{"compound": "Sr4MnOsO8", "space_group": "Cmmm, No. 65", "method": "r2SCAN meta-GGA", "largest spin moment on one atom [μB]": 3.670}
{"compound": "Bi2FeAlO6", "space_group": "R3, No. 146", "system": "-1% biaxial strain parallel to (0001)", "method": "PBE+U", "remark": "not the ground state", "magnetic moment [μB per atom]": 0.50}
{"compound": "CdHgZn2S4", "space_group": "P3m1, No. 156", "system": "-3% biaxial strain parallel to (0001)", "method": "MACE-MPA-0 (machine-learned potential)", "energy relative to the unstrained cell [meV/atom]": 13.83, "mean in-plane stress, positive in tension [GPa]": -3.287}
{"compound": "Ge5SiN8", "space_group": "I-4", "method": "r2SCAN meta-GGA", "remark": "doubtful", "formation energy [eV per atom]": -0.28}
{"compound": "PbAl2HfO6", "space_group": "P4/mmm, No. 123", "method": "rev-vdW-DF2", "calculated band gap [eV]": 2.24}
{"compound": "titanium dioxide (anatase)", "method": "GFN1-xTB (tight binding)", "calculated smallest direct gap [eV]": 1.775, "measured": "smallest direct gap 3.98 eV (anatase, experiment quoted from earlier work)"}
{"compound": "fluorite-type Al2Cu", "system": "under 20 GPa pressure", "method": "DFT (PBE)", "remark": "without LO-TO splitting", "highest zone-center phonon [cm⁻¹]": 360}
{"compound": "BaPdO2", "space_group": "P4/mmm, No. 123", "method": "DFT (PBEsol)", "mean Fermi velocity [10⁵ m/s]": 2.745, "shear modulus (Hill average) [GPa]": 59.76, "Young's modulus (Hill average) [GPa]": 152.7, "elastic constant C11 [GPa]": 254.6, "elastic constant C12 [GPa]": 102.0, "elastic constant C13 [GPa]": 58.17}
{"compound": "AlVO4", "space_group": "I41/a", "method": "DFT (PBEsol)", "lowest optical phonon at the zone centre (negative if imaginary) [cm⁻¹]": -118.8}
{"compound": "MoMnB8", "space_group": "P2/m, No. 10", "method": "PET-OMat-S (machine-learned potential)", "lowest optical phonon at the zone centre (negative if imaginary) [cm⁻¹]": 148.2}
{"compound": "GeS (germanium monosulfide)", "space_group": "R3m, No. 160", "method": "DFT-LDA", "volume [Å³ per atom]": 19.1, "measured": "GeS (Pnma): volume 20.48 Å³/atom (diffraction)"}
{"compound": "LiZr2NiIn", "space_group": "Cmmm, No. 65", "system": "-1% biaxial strain parallel to (001)", "method": "DFT-LDA", "volume [Å³ per atom]": 17.2}